DFT results

- AuCu2SbO4 in P2/m: MACE-MPA-0 (machine-learned potential) volume 13.8 Å^3/atom
- ZrGeO4 in P-4m2: SevenNet-l3i5 (machine-learned potential) volume 11.2 Å^3/atom [expt.: ZrGeO4 (I41/a): volume = 10.41 Å³/atom (diffraction)]
- Ni3ISn2N in R3m, under uniaxial strain of -0.5% in the [1-100] direction: MACE-MPA-0 (machine-learned potential) volume 17.3 Å^3/atom
- Al4PSb3 in Pmm2: MACE-MPA-0+D3(BJ) (machine-learned potential) volume 26.3 Å^3/atom
- Ag3Zn3Pb2 in Pmm2: DFT-PBE volume 20.9 Å^3/atom
- CuBe4P3 in P-6m2, at 1 gigapascals: DFT-r2SCAN volume 12.7 Å^3/atom
- LiFeNbO4 in Imma, under uniaxial strain of +1.2% in the [100] direction: PET-OMat-S (machine-learned potential) volume 12.1 Å^3/atom
- GeSi7 in Amm2, (100) biaxial strain, ε = +1%: DFT-PBEsol volume 20.8 Å^3/atom
- Mg2TiGeO6 in R3, under uniaxial strain of -0.8% in the [0001] direction: rigid-ion Morse (force field) volume 10.2 Å^3/atom
- In2GaAlSe6 in P-6m2, at 0.5 gigapascals: DFT-PBEsol volume 24.1 Å^3/atom
- LaCu2InO4 in C2/m, (001) biaxial strain, ε = -2%: DFT-PBE volume 16.1 Å^3/atom
- TiSn2SSe5 in P3m1, under uniaxial strain of +1.5% in the [11-20] direction: PBE+D3(BJ) volume 23.6 Å^3/atom
- Sb2O5 in P21/c, (100) biaxial strain, ε = +0.8%: PET-MAD-S 1.6 (machine-learned potential) volume 11.6 Å^3/atom [expt.: unstrained Sb2O5 (C2/c): volume = 11.37 Å³/atom (diffraction)]
- Ca2TiSnO6 in Pmm2: DFT-PBE volume 13.0 Å^3/atom
- InAl2N3 in Cc, (001) biaxial strain, ε = -1.5%: DFT-PBEsol volume 11.7 Å^3/atom
- YScO3 in P63/mmc: DFT-PBEsol volume 13.3 Å^3/atom
- Pb3STe2 in I4/mmm, under uniaxial strain of +1.2% in the [001] direction: DFT-PBEsol volume 31.3 Å^3/atom
- Sr2HfTiO6 in P4mm: DFT-PBEsol volume 12.9 Å^3/atom
- AuCuCd2Pb2 in F222: AM05 volume 21.9 Å^3/atom
- AlBP2 in C2/m: DFT (LDA) volume 14.3 Å^3/atom
- NaInGeS4 in P63, at 2 gigapascals: PET-OMAD-S (machine-learned potential) volume 26.7 Å^3/atom
- MgSn2CdS4 in Cmmm, at 6 gigapascals: DFT-r2SCAN volume 20.2 Å^3/atom
- wurtzite InN in P63mc, +2.4% uniaxial strain along [0001]: PBEsol+D3(BJ) volume 15.4 Å^3/atom [expt.: unstrained InN (P63mc): volume = 15.39 Å³/atom (diffraction)]
- Ga2GeSiO7 in Cm: SevenNet-0 (machine-learned potential) volume 11.5 Å^3/atom